Computed values

[rev-vdW-DF2] Nb₂W₂Se₅Te₃ [P3m1], +0.5% (0001) biaxial strain: calculated bandgap energy = 0.00 eV
[DFT (PBE)] CoCu₂Al₂ intermetallic [R3m], +2% (0001) biaxial strain: length of lattice vector a = 2.768 Å, lattice parameter c = 30.55 Å, density = 5.898 g/cm^3, average nearest-neighbor distance = 2.508 Å, minimum first-shell distance around Co = 2.437 Å, longest Co bond length in the first coordination shell = 2.768 Å
[GFN1-xTB (tight binding)] wurtzite BAs, -1% (0001) biaxial strain: E(ε) − E(0) = 3.460 meV per atom, mean in-plane normal stress in the tension-positive convention = -4.364 GPa
[DFT (PBE)] Cs2O [R-3m]: average volume per atom = 39.2 Å^3/atom; vs experiment: volume = 33.10 Å³/atom (diffraction)
[PBE+D3(BJ)] TiPS₃ [R-3]: length of lattice vector a = 5.862 Å, lattice parameter c = 18.24 Å, density = 3.212 g/cm^3, average nearest-neighbor distance = 2.145 Å, minimum first-shell distance around P = 2.059 Å, longest P bond length in the first coordination shell = 2.205 Å
[DFT (PBEsol)] VSiC₂ [P6₃mc]: average volume per atom = 10.9 Å^3/atom
[DFT (PBE)] GeSi₂O₆ [C222], +3% biaxial (001) strain at constant perpendicular cell length: electron effective mass m* = 0.52 m_e
[r2SCAN+D3(BJ)] BiSbSe₃ [R3m]: K0 = 35 GPa
[DFT (PBE)] ScHf2Nb [Pmm2], -1.5% biaxial strain in the (001) plane: longest Hf bond length in the first coordination shell = 3.316 Å, out-of-plane strain ε⊥ for the (001) orientation = 1.501 %
[DFT (PBEsol)] AlIn₄GaTe₃Se₃, freestanding sheet, in-plane εxx = εyy = -0.75%: calculated bandgap energy = 1.83 eV
[DFT (PBE)] hafnium titanium oxide (HfTiO₄) [Pc], under uniaxial strain of +3.6% in the [010] direction (remark: doubtful: the result may have an error that comes from the set-up or the analysis): longest O bond length in the first coordination shell = 2.202 Å
[DFT (PBEsol)] Cd2SSe [P3m1], +2.25% biaxial strain in the (11-20) plane: out-of-plane strain ε⊥ for the (11-20) orientation = -2.380 %
[optB88-vdW] FeAsS [P21/c], -1% biaxial strain in the (100) plane: electron effective mass m* = 2.64 m_e
[PW91] strontium lanthanum cobalt oxide (SrLaCoO₄) [Cmcm] (remark: doubtful): average volume per atom = 13.2 Å^3/atom
[DFT (PBE)] Ga₂PSb [R-3m]: density = 5.859 g/cm^3, average nearest-neighbor distance = 2.663 Å, length of lattice vector a = 3.719 Å, lattice parameter c = 20.74 Å, average nearest-neighbor distance at the 6-coordinate Ga site = 2.769 Å
[EAM (force field)] L12 FeNi₃, +2% (001) biaxial strain: average volume per atom = 10.5 Å^3/atom; vs experiment: unstrained FeNi3 (Pm-3m): volume = 11.14 Å³/atom (diffraction)
[DFT (PBE)] gallium nitride (GaN) [P-6m2]: mean density of states in a window of roughly ±0.2 eV centred on EF = 0.272 states/eV per atom, ⟨vF⟩ = 4.992 10⁵ m/s, E − EWZ = 946.9 meV per atom
[PBE+D3(BJ)] hafnium zirconium vanadium selenide (Hf₂ZrVSe₈) [P-3m1]: mean density of states in a window of roughly ±0.4 eV centred on EF = 0.324 states/eV per atom, spin polarisation in the vicinity of the Fermi level = 52.38 %, maximum local spin moment = 1.232 Bohr magnetons
[CHGNet 0.3.0+D3(BJ) (machine-learned potential)] indium aluminum arsenide (In₃AlAs₄) [R3m], +0.75% (0001) biaxial strain: E(ε) − E(0) = 0.248 meV per atom, mean in-plane normal stress in the tension-positive convention = 0.188 GPa
[revTPSS] tantalum oxide (Ta₂O₅) [Pbam] (remark: doubtful: it includes the strain energy of another functional's geometry): energy relative to the I4/mmm phase = -58.24 meV per atom
[DFT (PBEsol)] hafnium zirconium oxide (HfZrO₄) [P-4m2], at 12 gigapascals: dilatation ΔV/V = -5.207 %
[DFT (PBE)] yttrium gallium aluminum nitride (YGaAlN₃) [P3m1]: hole eff. mass (directional harmonic avg.) = 1.092 m_e
[DFT-LDA] cadmium iodide (CdI₂), freestanding sheet, in-plane εxx = εyy = +1.5%: calculated minimum direct band gap = 2.565 eV
[PET-MAD-S 1.6 (machine-learned potential)] fluorite-type CoSi₂ [Fm-3m], +0.8% (110) biaxial strain: E(ε) − E(0) = 1.138 meV per atom, mean in-plane normal stress in the tension-positive convention = 1.870 GPa
[DFT (PBEsol)] titanium vanadium niobium oxide (TiV₂NbO₈) [Pm], under uniaxial strain of -1.5% in the [001] direction: longest Nb bond length in the first coordination shell = 1.981 Å, mean lateral strain ε_lat = 0.604 %
[DFT (PBEsol)] indium gallium selenide (InGaSe₂), freestanding sheet (remark: doubtful): VBM depth below vacuum = 6.07 eV
[SevenNet-0 (machine-learned potential)] TiTaCSi [R3m], at 6 GPa: average volume per atom = 13.0 Å^3/atom
[DFT (PBEsol)] titanium vanadium oxide (TiVO₄) [Pc], -1.5% (010) biaxial strain: mean density of states in a window of roughly ±0.4 eV centred on EF = 0.403 states/eV per atom, maximum local spin moment = 0.900 Bohr magnetons, E(ε) − E(0) = 3.848 meV per atom, mean in-plane normal stress in the tension-positive convention = -3.755 GPa
[MACE-MPA-0 (machine-learned potential)] barium zirconium tin oxide (Ba₂ZrSnO₆) [Fm-3m], at 8 gigapascals: enthalpy relative to the P4/mmm phase = -20.90 meV per atom
[PET-OMAD-S (machine-learned potential)] copper bismuth vanadium oxide (CuBiV₂O₇) [C2]: softest optical mode frequency at q = 0 (negative if unstable) = 40.62 cm^-1
[r2SCAN+D3(BJ)-ATM] 1T-HfS₂, under uniaxial strain of +2% in the [1-100] direction: E(ε) − E(0) = 3.947 meV per atom, uniaxial stress σ (positive in tension) = 2.791 GPa
[PET-OMat-S (machine-learned potential)] bismuth titanium oxide (BiTiO₃) [Pm-3m]: polycrystalline P-wave velocity = 5.618 km/s, isotropic aggregate VS = 2.667 km/s, θD from elastic constants = 385.2 K